With GFN1-xTB (tight binding), we obtain for tetragonal GeSi₂ (I4̄m2, tetragonal) an average volume per atom of 23 Å³/atom.

With r2SCAN, we obtain for trigonal LiPdGaF₆ (P3̄1c, trigonal) ((0001) biaxial strain, ε = +1%) an electronic DOS in a window of about ±0.4 eV centered on the Fermi energy of 0.566 states/eV per atom, an energy relative to the unstrained structure of 0.650 meV atom⁻¹ and a ⟨σ∥⟩ (tension positive) of 1.147 GPa.

With PBEsol, we obtain for trigonal ordered W₀.₅Mo₀.₅N (P3m1, trigonal) ((0001) biaxial strain, ε = -4.5%) a strain component in the direction normal to (0001) of 3.125 %.

With GLLB-SC, we obtain for Ge3N4 (Fd-3m) (on the lattice of Si3N4) a calculated E_gap of 4.7 eV.

Calculations on B2 MgSc with MACE-MPA-0 (machine-learned potential) (remark: without LO-TO splitting) yield a highest phonon wavenumber at q = 0 (without LO–TO splitting) of 253 cm-1.

With PBE, we obtain for rock salt scandium nitride (Fm3̄m, cubic) an average volume per atom of 12 Å³/atom. As measured, ScN (Fm-3m) has a volume of 11.46 Å³/atom (diffraction).

With PBE+D3(BJ), we obtain for rhombohedral PbCdTe₂ (R3m, rhombohedral) an a-axis length of 4.533 Å, a length of lattice vector c of 24.99 Å, a crystal density of 6.439 g/cm^3 and a mean NN distance of 2.884 Å.

Calculations on cubic perovskite lanthanum aluminate ((001)-plane biaxial strain: -2.25%, cell clamped out of plane) with PBEsol yield a calculated E_gap of 3.2 eV. Experimentally, unstrained LaAlO3 (perovskite, R-3c) has a band gap of 5.6 eV.